{"compound": "rhombohedral Sb2Te2S", "space_group": "R-3m", "method": "Boltzmann equation in r2SCAN+D4", "wave-like tunneling fraction of the lattice thermal conductivity at 300 K from the Boltzmann transport equation with r2SCAN [%]": 16.00, "r2SCAN BTE lattice thermal conductivity at 300 K, averaged over x, y and z [W/m-K]": 1.42, "mean relative spectral width of the phonon modes at 300 K from Boltzmann transport theory at the r²SCAN level [%]": 6.60, "smallest eigenvalue of the κ_L tensor at 300 K (r2SCAN-BTE) [W/m-K]": 0.53, "κ_ph anisotropy ratio (max/min, 300 K, r2SCAN-BTE)": 3.55}
{"compound": "tetragonal ordered BeTe0.75Se0.25", "space_group": "P-4m2", "method": "Boltzmann equation in r2SCAN+rVV10", "wave-like tunneling fraction of the lattice thermal conductivity at 300 K from the Boltzmann transport equation with r2SCAN [%]": 0.18, "κ_ph anisotropy ratio (max/min, 300 K, r2SCAN-BTE)": 1.42, "smallest eigenvalue of the κ_L tensor at 300 K (r2SCAN-BTE) [W/m-K]": 33.18, "mean relative spectral width of the phonon modes at 300 K from Boltzmann transport theory at the r²SCAN level [%]": 0.32, "r2SCAN BTE lattice thermal conductivity at 300 K, averaged over x, y and z [W/m-K]": 42.36}
{"compound": "monoclinic BiSb3Te6", "space_group": "Pm", "method": "Boltzmann equation in r2SCAN+rVV10", "wave-like tunneling fraction of the lattice thermal conductivity at 300 K from the Boltzmann transport equation with r2SCAN [%]": 13.09, "κ_ph anisotropy ratio (max/min, 300 K, r2SCAN-BTE)": 3.69, "smallest eigenvalue of the κ_L tensor at 300 K (r2SCAN-BTE) [W/m-K]": 0.49, "mean relative spectral width of the phonon modes at 300 K from Boltzmann transport theory at the r²SCAN level [%]": 3.17, "r2SCAN BTE lattice thermal conductivity at 300 K, averaged over x, y and z [W/m-K]": 1.30, "expt.": "Bi0.5Sb1.5Te3 (alloy, R-3m): thermal conductivity 0.9 W/(m K) (298 K, lattice part, p-type, excess Te)"}
{"compound": "LaLuS3", "space_group": "Pnma", "method": "Boltzmann equation in r2SCAN", "wave-like tunneling fraction of the lattice thermal conductivity at 300 K from the Boltzmann transport equation with r2SCAN [%]": 10.97, "κ_ph anisotropy ratio (max/min, 300 K, r2SCAN-BTE)": 1.49, "κ_lat along the lowest-conductivity axis (T = 300 K, r²SCAN) [W/m-K]": 1.60, "mean relative spectral width of the phonon modes at 300 K from Boltzmann transport theory at the r²SCAN level [%]": 2.46, "r2SCAN BTE lattice thermal conductivity at 300 K, averaged over x, y and z [W/m-K]": 1.92}
{"compound": "4H-SiC", "method": "Boltzmann equation in r2SCAN", "wave-like tunneling fraction of the lattice thermal conductivity at 300 K from the Boltzmann transport equation with r2SCAN [%]": 0.08, "κ_ph anisotropy ratio (max/min, 300 K, r2SCAN-BTE)": 1.26, "smallest eigenvalue of the κ_L tensor at 300 K (r2SCAN-BTE) [W/m-K]": 341.51, "mean relative spectral width of the phonon modes at 300 K from Boltzmann transport theory at the r²SCAN level [%]": 0.13, "r2SCAN BTE lattice thermal conductivity at 300 K, averaged over x, y and z [W/m-K]": 400.10, "average lattice thermal conductivity at 300 K for a grain size of 20 nm (r2SCAN) [W/m-K]": 31.5, "expt.": "thermal conductivity 490 W/(m K) (4H, 300 K)"}
{"compound": "tetragonal GaGe2Sb", "space_group": "I-42d", "method": "Boltzmann equation in r2SCAN+rVV10", "wave-like tunneling fraction of the lattice thermal conductivity at 300 K from the Boltzmann transport equation with r2SCAN [%]": 0.87, "mean relative spectral width of the phonon modes at 300 K from Boltzmann transport theory at the r²SCAN level [%]": 0.56}
{"compound": "tetragonal ordered Mg0.5Hg0.5S", "space_group": "P-4m2", "method": "Boltzmann equation in r2SCAN+rVV10", "wave-like tunneling fraction of the lattice thermal conductivity at 300 K from the Boltzmann transport equation with r2SCAN [%]": 4.69, "κ_ph anisotropy ratio (max/min, 300 K, r2SCAN-BTE)": 2.34, "smallest eigenvalue of the κ_L tensor at 300 K (r2SCAN-BTE) [W/m-K]": 1.18, "mean relative spectral width of the phonon modes at 300 K from Boltzmann transport theory at the r²SCAN level [%]": 4.27, "average lattice thermal conductivity at 300 K (r2SCAN+rVV10) [W/m-K]": 2.24}
{"compound": "tetragonal RbLiTe", "space_group": "P4/nmm", "method": "Boltzmann equation in r2SCAN+rVV10", "wave-like tunneling fraction of the lattice thermal conductivity at 300 K from the Boltzmann transport equation with r2SCAN [%]": 3.00, "κ_ph anisotropy ratio (max/min, 300 K, r2SCAN-BTE)": 2.25, "smallest eigenvalue of the κ_L tensor at 300 K (r2SCAN-BTE) [W/m-K]": 1.22, "mean relative spectral width of the phonon modes at 300 K from Boltzmann transport theory at the r²SCAN level [%]": 2.60, "r2SCAN BTE lattice thermal conductivity at 300 K, averaged over x, y and z [W/m-K]": 2.24}
{"compound": "monoclinic Ba2EuNbO6", "space_group": "C2/m", "method": "Boltzmann equation in r2SCAN", "wave-like tunneling fraction of the lattice thermal conductivity at 300 K from the Boltzmann transport equation with r2SCAN [%]": 35.83, "mean phonon Γ/ω (r2SCAN, 300 K) [%]": 6.4}
{"compound": "SrGaTaO5", "space_group": "C2/c", "method": "Boltzmann equation in r2SCAN", "wave-like tunneling fraction of the lattice thermal conductivity at 300 K from the Boltzmann transport equation with r2SCAN [%]": 10.30, "κ_ph anisotropy ratio (max/min, 300 K, r2SCAN-BTE)": 1.77, "smallest eigenvalue of the κ_L tensor at 300 K (r2SCAN-BTE) [W/m-K]": 3.13, "mean relative spectral width of the phonon modes at 300 K from Boltzmann transport theory at the r²SCAN level [%]": 2.59, "Tr(κ_L)/3 (r2SCAN, T = 300 K) [W/m-K]": 4.16}
{"compound": "orthorhombic RaSrMgP2", "space_group": "Cmc21", "method": "Boltzmann equation in r2SCAN+rVV10", "wave-like tunneling fraction of the lattice thermal conductivity at 300 K from the Boltzmann transport equation with r2SCAN [%]": 4.92, "κ_ph anisotropy ratio (max/min, 300 K, r2SCAN-BTE)": 2.72, "smallest eigenvalue of the κ_L tensor at 300 K (r2SCAN-BTE) [W/m-K]": 1.16, "mean relative spectral width of the phonon modes at 300 K from Boltzmann transport theory at the r²SCAN level [%]": 2.00, "average lattice thermal conductivity at 300 K (r2SCAN+rVV10) [W/m-K]": 2.15}
{"compound": "monoclinic ordered CuBTe0.5S1.5", "space_group": "C2", "method": "Boltzmann equation in r2SCAN", "wave-like tunneling fraction of the lattice thermal conductivity at 300 K from the Boltzmann transport equation with r2SCAN [%]": 2.94, "κ_ph anisotropy ratio (max/min, 300 K, r2SCAN-BTE)": 1.18, "smallest eigenvalue of the κ_L tensor at 300 K (r2SCAN-BTE) [W/m-K]": 4.92, "mean relative spectral width of the phonon modes at 300 K from Boltzmann transport theory at the r²SCAN level [%]": 2.34, "Tr(κ_L)/3 (r2SCAN, T = 300 K) [W/m-K]": 5.49}
{"compound": "orthorhombic Al8SiO14", "space_group": "Pmc21", "method": "Boltzmann equation in r2SCAN+rVV10", "wave-like tunneling fraction of the lattice thermal conductivity at 300 K from the Boltzmann transport equation with r2SCAN [%]": 4.28, "mean relative spectral width of the phonon modes at 300 K from Boltzmann transport theory at the r²SCAN level [%]": 0.87}
{"compound": "CaCdSeS", "space_group": "P3m1", "method": "Boltzmann equation in r2SCAN", "wave-like tunneling fraction of the lattice thermal conductivity at 300 K from the Boltzmann transport equation with r2SCAN [%]": 2.57, "κ_ph anisotropy ratio (max/min, 300 K, r2SCAN-BTE)": 1.64, "smallest eigenvalue of the κ_L tensor at 300 K (r2SCAN-BTE) [W/m-K]": 2.62, "mean relative spectral width of the phonon modes at 300 K from Boltzmann transport theory at the r²SCAN level [%]": 3.24, "Tr(κ_L)/3 (r2SCAN, T = 300 K) [W/m-K]": 3.74}
{"compound": "Cu2CdGeTeS3", "space_group": "Cm", "method": "Boltzmann equation in r2SCAN", "wave-like tunneling fraction of the lattice thermal conductivity at 300 K from the Boltzmann transport equation with r2SCAN [%]": 2.66, "κ_ph anisotropy ratio (max/min, 300 K, r2SCAN-BTE)": 1.17, "smallest eigenvalue of the κ_L tensor at 300 K (r2SCAN-BTE) [W/m-K]": 3.19, "mean relative spectral width of the phonon modes at 300 K from Boltzmann transport theory at the r²SCAN level [%]": 2.82, "Tr(κ_L)/3 (r2SCAN, T = 300 K) [W/m-K]": 3.52}
{"compound": "15R-ZnS", "space_group": "R3m", "method": "Boltzmann equation in r2SCAN+rVV10", "wave-like tunneling fraction of the lattice thermal conductivity at 300 K from the Boltzmann transport equation with r2SCAN [%]": 1.00, "κ_ph anisotropy ratio (max/min, 300 K, r2SCAN-BTE)": 1.01, "smallest eigenvalue of the κ_L tensor at 300 K (r2SCAN-BTE) [W/m-K]": 34.62, "mean relative spectral width of the phonon modes at 300 K from Boltzmann transport theory at the r²SCAN level [%]": 1.60, "r2SCAN BTE lattice thermal conductivity at 300 K, averaged over x, y and z [W/m-K]": 34.69, "expt.": "ZnS (phase not stated): thermal conductivity 27 W/(m K) (polycrystal, CVD, multispectral grade)"}
{"compound": "wurtsalt ZnZrN2", "space_group": "P3m1", "method": "Boltzmann equation in r2SCAN", "wave-like tunneling fraction of the lattice thermal conductivity at 300 K from the Boltzmann transport equation with r2SCAN [%]": 2.97, "κ_ph anisotropy (most conductive over least conductive direction) at T = 300 K in r2SCAN": 1.11, "κ_lat along the lowest-conductivity axis (T = 300 K, r²SCAN) [W/m-K]": 7.46, "mean phonon Γ/ω (r2SCAN, 300 K) [%]": 3.4, "r2SCAN BTE lattice thermal conductivity at 300 K, averaged over x, y and z [W/m-K]": 8.02}
{"compound": "rhombohedral CdGaSbTe", "space_group": "R3m", "method": "Boltzmann equation in r2SCAN+rVV10", "wave-like tunneling fraction of the lattice thermal conductivity at 300 K from the Boltzmann transport equation with r2SCAN [%]": 0.72, "κ_ph anisotropy ratio (max/min, 300 K, r2SCAN-BTE)": 1.26, "smallest eigenvalue of the κ_L tensor at 300 K (r2SCAN-BTE) [W/m-K]": 5.85, "mean relative spectral width of the phonon modes at 300 K from Boltzmann transport theory at the r²SCAN level [%]": 1.27, "r2SCAN BTE lattice thermal conductivity at 300 K, averaged over x, y and z [W/m-K]": 6.87}
{"compound": "rhombohedral ordered Mg0.5Zn0.5Te0.5Se0.5", "space_group": "R3m", "method": "Boltzmann equation in r2SCAN+rVV10", "wave-like tunneling fraction of the lattice thermal conductivity at 300 K from the Boltzmann transport equation with r2SCAN [%]": 0.50, "κ_ph anisotropy ratio (max/min, 300 K, r2SCAN-BTE)": 1.36, "smallest eigenvalue of the κ_L tensor at 300 K (r2SCAN-BTE) [W/m-K]": 11.02, "mean relative spectral width of the phonon modes at 300 K from Boltzmann transport theory at the r²SCAN level [%]": 0.86, "r2SCAN BTE lattice thermal conductivity at 300 K, averaged over x, y and z [W/m-K]": 13.65, "average lattice thermal conductivity at 300 K for a grain size of 20 nm (r2SCAN+rVV10) [W/m-K]": 3.21}
{"compound": "tetragonal BeCdSi2As4", "space_group": "I-4", "method": "Boltzmann equation in r2SCAN", "wave-like tunneling fraction of the lattice thermal conductivity at 300 K from the Boltzmann transport equation with r2SCAN [%]": 0.34, "κ_ph anisotropy ratio (max/min, 300 K, r2SCAN-BTE)": 1.23, "smallest eigenvalue of the κ_L tensor at 300 K (r2SCAN-BTE) [W/m-K]": 14.47, "mean relative spectral width of the phonon modes at 300 K from Boltzmann transport theory at the r²SCAN level [%]": 0.51, "r2SCAN BTE lattice thermal conductivity at 300 K, averaged over x, y and z [W/m-K]": 16.66}
{"compound": "monoclinic Ba6In2O", "space_group": "P21/c", "method": "Boltzmann equation in r2SCAN", "wave-like tunneling fraction of the lattice thermal conductivity at 300 K from the Boltzmann transport equation with r2SCAN [%]": 42.98, "mean phonon Γ/ω (r2SCAN, 300 K) [%]": 7.7}
{"compound": "C-type Er2Si2O7", "method": "Boltzmann equation in r2SCAN", "wave-like tunneling fraction of the lattice thermal conductivity at 300 K from the Boltzmann transport equation with r2SCAN [%]": 2.77, "κ_ph anisotropy ratio (max/min, 300 K, r2SCAN-BTE)": 1.68, "κ_lat along the lowest-conductivity axis (T = 300 K, r²SCAN) [W/m-K]": 6.54, "mean relative spectral width of the phonon modes at 300 K from Boltzmann transport theory at the r²SCAN level [%]": 1.70, "r2SCAN BTE lattice thermal conductivity at 300 K, averaged over x, y and z [W/m-K]": 8.63, "expt.": "thermal conductivity 4.6 W/(m K) (polycrystal, 295 K, steady-state thermoreflectance)"}
{"compound": "monoclinic MgBe2Te3", "space_group": "Cc", "method": "Boltzmann equation in r2SCAN+rVV10", "wave-like tunneling fraction of the lattice thermal conductivity at 300 K from the Boltzmann transport equation with r2SCAN [%]": 1.00, "κ_ph anisotropy ratio (max/min, 300 K, r2SCAN-BTE)": 1.09, "smallest eigenvalue of the κ_L tensor at 300 K (r2SCAN-BTE) [W/m-K]": 14.66, "mean relative spectral width of the phonon modes at 300 K from Boltzmann transport theory at the r²SCAN level [%]": 0.50, "average lattice thermal conductivity at 300 K (r2SCAN+rVV10) [W/m-K]": 15.5}
{"compound": "rhombohedral RaNb2O3(PO4)2", "space_group": "R-3c", "method": "Boltzmann equation in r2SCAN", "wave-like tunneling fraction of the lattice thermal conductivity at 300 K from the Boltzmann transport equation with r2SCAN [%]": 26.26, "κ_ph anisotropy (most conductive over least conductive direction) at T = 300 K in r2SCAN": 1.44, "κ_lat along the lowest-conductivity axis (T = 300 K, r²SCAN) [W/m-K]": 1.25, "mean phonon Γ/ω (r2SCAN, 300 K) [%]": 3.4, "r2SCAN BTE lattice thermal conductivity at 300 K, averaged over x, y and z [W/m-K]": 1.62}
{"compound": "orthorhombic Nb2O5", "space_group": "Pmmn", "method": "Boltzmann equation in r2SCAN", "wave-like tunneling fraction of the lattice thermal conductivity at 300 K from the Boltzmann transport equation with r2SCAN [%]": 5.03, "κ_ph anisotropy (most conductive over least conductive direction) at T = 300 K in r2SCAN": 2, "κ_lat along the lowest-conductivity axis (T = 300 K, r²SCAN) [W/m-K]": 5.35, "mean phonon Γ/ω (r2SCAN, 300 K) [%]": 2.7, "r2SCAN BTE lattice thermal conductivity at 300 K, averaged over x, y and z [W/m-K]": 8.59, "expt.": "Nb2O5 (amorphous): thermal conductivity 1.1 W/(m K) (film, 298 K, after heating to 500 C, picosecond thermoreflectance)"}
{"compound": "tetragonal ZnIn2SnP4", "space_group": "I-42m", "method": "Boltzmann equation in r2SCAN+rVV10", "wave-like tunneling fraction of the lattice thermal conductivity at 300 K from the Boltzmann transport equation with r2SCAN [%]": 0.18, "κ_ph anisotropy ratio (max/min, 300 K, r2SCAN-BTE)": 1.00, "smallest eigenvalue of the κ_L tensor at 300 K (r2SCAN-BTE) [W/m-K]": 39.71, "mean relative spectral width of the phonon modes at 300 K from Boltzmann transport theory at the r²SCAN level [%]": 0.33, "average lattice thermal conductivity at 300 K (r2SCAN+rVV10) [W/m-K]": 39.72}
{"compound": "orthorhombic SrZn2O3", "space_group": "Immm", "method": "Boltzmann equation in r2SCAN", "wave-like tunneling fraction of the lattice thermal conductivity at 300 K from the Boltzmann transport equation with r2SCAN [%]": 9.72, "κ_ph anisotropy ratio (max/min, 300 K, r2SCAN-BTE)": 1.21, "smallest eigenvalue of the κ_L tensor at 300 K (r2SCAN-BTE) [W/m-K]": 4.13, "mean relative spectral width of the phonon modes at 300 K from Boltzmann transport theory at the r²SCAN level [%]": 4.98, "Tr(κ_L)/3 (r2SCAN, T = 300 K) [W/m-K]": 4.5}
{"compound": "zinc-blende CdTe", "method": "Boltzmann equation in r2SCAN+rVV10", "wave-like tunneling fraction of the lattice thermal conductivity at 300 K from the Boltzmann transport equation with r2SCAN [%]": 1.63, "κ_ph anisotropy ratio (max/min, 300 K, r2SCAN-BTE)": 1.00, "smallest eigenvalue of the κ_L tensor at 300 K (r2SCAN-BTE) [W/m-K]": 5.52, "mean relative spectral width of the phonon modes at 300 K from Boltzmann transport theory at the r²SCAN level [%]": 2.69, "r2SCAN BTE lattice thermal conductivity at 300 K, averaged over x, y and z [W/m-K]": 5.52, "expt.": "thermal conductivity 5.9 W/(m K) (300 K)"}
{"compound": "Y3IrO6", "space_group": "R-3", "method": "Boltzmann equation in r2SCAN", "wave-like tunneling fraction of the lattice thermal conductivity at 300 K from the Boltzmann transport equation with r2SCAN [%]": 4.99, "κ_ph anisotropy ratio (max/min, 300 K, r2SCAN-BTE)": 1.46, "smallest eigenvalue of the κ_L tensor at 300 K (r2SCAN-BTE) [W/m-K]": 6.50, "mean phonon Γ/ω (r2SCAN, 300 K) [%]": 1.4, "r2SCAN BTE lattice thermal conductivity at 300 K, averaged over x, y and z [W/m-K]": 8.49}
{"compound": "orthorhombic Sm3GaO6", "space_group": "Cmc21", "method": "Boltzmann equation in r2SCAN", "wave-like tunneling fraction of the lattice thermal conductivity at 300 K from the Boltzmann transport equation with r2SCAN [%]": 6.80, "κ_ph anisotropy ratio (max/min, 300 K, r2SCAN-BTE)": 1.48, "smallest eigenvalue of the κ_L tensor at 300 K (r2SCAN-BTE) [W/m-K]": 4.21, "mean relative spectral width of the phonon modes at 300 K from Boltzmann transport theory at the r²SCAN level [%]": 1.98, "Tr(κ_L)/3 (r2SCAN, T = 300 K) [W/m-K]": 5.1}
{"compound": "tetragonal Ga4GeSb2Te", "space_group": "I-42m", "method": "Boltzmann equation in r2SCAN+rVV10", "wave-like tunneling fraction of the lattice thermal conductivity at 300 K from the Boltzmann transport equation with r2SCAN [%]": 0.77, "κ_ph anisotropy ratio (max/min, 300 K, r2SCAN-BTE)": 1.14, "smallest eigenvalue of the κ_L tensor at 300 K (r2SCAN-BTE) [W/m-K]": 12.35, "mean relative spectral width of the phonon modes at 300 K from Boltzmann transport theory at the r²SCAN level [%]": 0.76, "r2SCAN BTE lattice thermal conductivity at 300 K, averaged over x, y and z [W/m-K]": 13.47}
{"compound": "calcio-olivine (Ca2SiO4)", "method": "Boltzmann equation in r2SCAN", "wave-like tunneling fraction of the lattice thermal conductivity at 300 K from the Boltzmann transport equation with r2SCAN [%]": 5.75, "κ_ph anisotropy ratio (max/min, 300 K, r2SCAN-BTE)": 1.70, "smallest eigenvalue of the κ_L tensor at 300 K (r2SCAN-BTE) [W/m-K]": 5.24, "mean relative spectral width of the phonon modes at 300 K from Boltzmann transport theory at the r²SCAN level [%]": 1.45, "Tr(κ_L)/3 (r2SCAN, T = 300 K) [W/m-K]": 7.43}